First-principles data

MoAs2 (I4/mmm) / PBE+D3(BJ) (remark: doubtful) / mean Fermi velocity ⟨v_F⟩ 5.558 10⁵ m/s
MoRh (R-3m) / DFT-PBEsol (remark: doubtful) / mean Fermi velocity ⟨v_F⟩ 6.062 10⁵ m/s
EuTlSSe (R3m), on the lattice of YbTlSSe / DFT-r2SCAN / mean Fermi velocity ⟨v_F⟩ 2.014 10⁵ m/s / largest single-site spin moment (m_max) 6.206 μ_B
MgAl3 (Cmmm) / WC (remark: doubtful) / mean Fermi velocity ⟨v_F⟩ 10.17 10⁵ m/s
TaN (P63/mmc) / r2SCAN+rVV10 (remark: doubtful) / mean Fermi velocity ⟨v_F⟩ 5.047 10⁵ m/s
rock-salt EuS, -0.8% [111] uniaxial strain / TPSS / mean Fermi velocity ⟨v_F⟩ 1.415 10⁵ m/s / largest single-site spin moment (m_max) 6.401 μ_B
TiIn (Pm-3m), same cell size and shape as HfIn / DFT-PBE (remark: doubtful) / mean Fermi velocity ⟨v_F⟩ 2.477 10⁵ m/s
AgSn2 (Fm-3m) / PW91 (remark: doubtful) / mean Fermi velocity ⟨v_F⟩ 10.23 10⁵ m/s
AgBiSe2 (P4/mmm) / DFT-PBE (remark: doubtful) / mean Fermi velocity ⟨v_F⟩ 3.863 10⁵ m/s
YCd (Pm-3m) / DFT-r2SCAN / mean Fermi velocity ⟨v_F⟩ 4.314 10⁵ m/s
beta-ErH2 / DFT-r2SCAN / mean Fermi velocity ⟨v_F⟩ 0.552 10⁵ m/s / spin polarisation near the Fermi level -89.61 % / largest single-site spin moment (m_max) 2.623 μ_B; vs experiment: ordered moment 2.75 μB (powder, for Er, 166Er Mössbauer hyperfine field)
MgAgAs-type ErNiSb / DFT-PBE / mean Fermi velocity ⟨v_F⟩ 0.343 10⁵ m/s / largest single-site spin moment (m_max) 2.598 μ_B
AuIn (P4/mmm), +3% uniaxial strain along [001] / DFT-r2SCAN (remark: doubtful) / mean Fermi velocity ⟨v_F⟩ 12.54 10⁵ m/s
SiSbBr (P3m1), same cell size and shape as SiSbI / rev-vdW-DF2 / mean Fermi velocity ⟨v_F⟩ 3.442 10⁵ m/s
HfN (P63/mmc), +3.6% [0001] uniaxial strain / DFT-PBEsol (remark: doubtful) / mean Fermi velocity ⟨v_F⟩ 5.164 10⁵ m/s
HgZn (P-6m2) / DFT-PBE (remark: doubtful) / mean Fermi velocity ⟨v_F⟩ 12.06 10⁵ m/s
TiCoCu2 (P4mm) / DFT-PBEsol / mean Fermi velocity ⟨v_F⟩ 2.632 10⁵ m/s / direction-averaged Drude plasma frequency 3.529 eV / ħω_p,ab 4.051 eV / bare c-axis plasma frequency ω_p,c 2.130 eV / ⟨ρλ⟩ (orientational average) 14.81 10⁻¹⁶ Ω m² / in-plane ρλ product 11.20 10⁻¹⁶ Ω m²
Heusler FeCo2Ge, at 5 gigapascals / DFT (LDA) / mean Fermi velocity ⟨v_F⟩ 2.400 10⁵ m/s / largest single-site spin moment (m_max) 2.713 μ_B
PbSnBi2 (P3m1) / DFT (LDA) (remark: doubtful) / mean Fermi velocity ⟨v_F⟩ 5.729 10⁵ m/s
omega-Nb (P6/mmm) / DFT-PBEsol / mean Fermi velocity ⟨v_F⟩ 4.620 10⁵ m/s
CdCu2 (I4/mmm) / DFT-PBE (remark: doubtful) / mean Fermi velocity ⟨v_F⟩ 11.20 10⁵ m/s
CuNi (P-6m2), same cell size and shape as PdNi / LDA (VWN) / mean Fermi velocity ⟨v_F⟩ 2.697 10⁵ m/s / largest single-site spin moment (m_max) 0.097 μ_B
TiWN2 (P4/mmm) / DFT-PBE (remark: doubtful) / mean Fermi velocity ⟨v_F⟩ 6.124 10⁵ m/s
ZrN (P63/mmc), -0.5% biaxial strain in the (0001) plane / DFT-r2SCAN (remark: doubtful) / mean Fermi velocity ⟨v_F⟩ 4.677 10⁵ m/s
LiInAuSn (F-43m) / r2SCAN+SOC (remark: doubtful) / mean Fermi velocity ⟨v_F⟩ 8.808 10⁵ m/s
α-Zr, +3% biaxial (10-10) strain at constant perpendicular cell length / DFT-r2SCAN (remark: doubtful) / mean Fermi velocity ⟨v_F⟩ 3.296 10⁵ m/s
HfTiN2 (P-6m2) / rVV10 (remark: doubtful) / mean Fermi velocity ⟨v_F⟩ 3.983 10⁵ m/s
NbVP2 (Imm2) / DFT (LDA) / mean Fermi velocity ⟨v_F⟩ 2.471 10⁵ m/s
TaNbP2 (P3m1) / DFT-r2SCAN / mean Fermi velocity ⟨v_F⟩ 2.213 10⁵ m/s
SrPb3 (Pm-3m), biaxial ε_∥ = +2%, (111) plane / DFT-PBEsol (remark: doubtful) / mean Fermi velocity ⟨v_F⟩ 5.263 10⁵ m/s
TiTaRu2 (P4/mmm), +1% biaxial strain in the (001) plane, other dimensions held / DFT-PBEsol / mean Fermi velocity ⟨v_F⟩ 3.084 10⁵ m/s / energy relative to the unstrained structure 4.607 meV per atom / mean biaxial stress (tension positive) 5.040 GPa
Be2BiCl (P3m1) / PBE+D3(BJ) (remark: doubtful) / mean Fermi velocity ⟨v_F⟩ 3.728 10⁵ m/s